Calculated properties

Crystal	Symmetry	System	Method	Remark	Result	lab value
MgZnSe2	P3m1	neutral Zn interstitial, 36-atom cell	HSE06@PBE	-	calculated maximum bandgap in the neighbourhood of the Fermi energy 0.842 eV	-
beta-Y2Si2O7	-	-	SCAN	-	calculated maximum bandgap in the neighbourhood of the Fermi energy 5.416 eV; calculated energy gap between occupied and unoccupied states 5.416 eV	-
LuScSi2O7	C2	F substituting for O (site 3 of 4), 1 in 21	DFT (PBE)	-	calculated maximum bandgap in the neighbourhood of the Fermi energy 4.731 eV; calculated energy gap between occupied and unoccupied states 0.000 eV	-
GeSi2N4	Cc, no. 9	C_N center (site 2 of 4), 6.25% C-doped	HSE06@PBE	doubtful	calculated maximum bandgap in the neighbourhood of the Fermi energy 2.242 eV	-
ordered In0.25Ga0.25Al0.5N	P-42m, no. 111	-	PBE0@PBE	-	calculated maximum bandgap in the neighbourhood of the Fermi energy 3.571 eV; calculated energy gap between occupied and unoccupied states 3.571 eV	-
α-Ga2O3	R-3c, no. 167	neutral Va_O center, cell size N_atoms = 40	PBE0@PBE	doubtful: the cell, or its vacuum, may be too small for this result	calculated maximum bandgap in the neighbourhood of the Fermi energy 3.960 eV; calculated energy gap between occupied and unoccupied states 3.960 eV	undoped Ga2O3 (α, corundum, R-3c): band gap 5.1 eV
chalcopyrite MgSiN2	I-42d	neutral Mg-on-Si antisite, 32-atom cell	DFT (PBEsol)	-	calculated maximum bandgap in the neighbourhood of the Fermi energy 3.248 eV; calculated energy gap between occupied and unoccupied states 0.000 eV	undoped MgSiN2 (wurtzite-type superstructure, orthorhombic, Pna21): band gap 5.6 eV (powder, X-ray absorption and emission spectroscopy)
WMoTe4	P-6m2	-	HSEsol	-	calculated maximum bandgap in the neighbourhood of the Fermi energy 1.169 eV; calculated energy gap between occupied and unoccupied states 1.169 eV	-
spinel Cr2MgS4	-	-	hybrid DFT (HSE06)	-	calculated maximum bandgap in the neighbourhood of the Fermi energy 2.190 eV; calculated energy gap between occupied and unoccupied states 2.190 eV; largest local spin magnetic moment μ_spin 2.896 Bohr magnetons	-
ordered Sn0.25Si0.75C	P3m1, no. 156	Bi_Sn center, sublattice concentration 1/4	hybrid DFT (HSE06)	-	calculated maximum bandgap in the neighbourhood of the Fermi energy 0.452 eV; calculated energy gap between occupied and unoccupied states 0.000 eV	-
Li5SbO5	C2/m, no. 12	neutral Va_O center (site 2 of 3), cell size N_atoms = 33	HSE06@PBE	-	calculated maximum bandgap in the neighbourhood of the Fermi energy 2.023 eV; calculated energy gap between occupied and unoccupied states 2.023 eV	-
SnGeSiN4	Pm	C substituting for N (site 8 of 8), 6.25% C	vdW-DF-cx	-	calculated maximum bandgap in the neighbourhood of the Fermi energy 0.672 eV; calculated energy gap between occupied and unoccupied states 0.672 eV	-
MgO	-	neutral F_i center, cell size N_atoms = 32	HSE06@PBE	doubtful	calculated maximum bandgap in the neighbourhood of the Fermi energy 3.480 eV	undoped MgO (Fm-3m): band gap 7.8 eV
brucite (H2MgO2)	-	-	DFT (LDA)	-	calculated maximum bandgap in the neighbourhood of the Fermi energy 4.329 eV; calculated energy gap between occupied and unoccupied states 4.329 eV	-
Be5CdO6	Cm	neutral Be vacancy (site 1 of 5), 36-atom cell	HSE06+D3(BJ)-ATM	-	calculated maximum bandgap in the neighbourhood of the Fermi energy 3.557 eV; calculated energy gap between occupied and unoccupied states 0.000 eV; total spin moment ms of the cell 2 Bohr magnetons; largest local spin magnetic moment μ_spin 0.392 Bohr magnetons	-
ordered Sn0.5Ge0.5Se2	-	atomically thin sheet	DFT (LDA)	-	calculated maximum bandgap in the neighbourhood of the Fermi energy 0.209 eV; calculated energy gap between occupied and unoccupied states 0.209 eV	-